Benchmark for C4H7O3N (Pc)

### Volume
| source | value | notes |
|---|---|---|
| r²SCAN+rVV10 | 8.94 Å³/atom | calculated |
| experiment | 9.25 Å³/atom | 120 K, diffraction |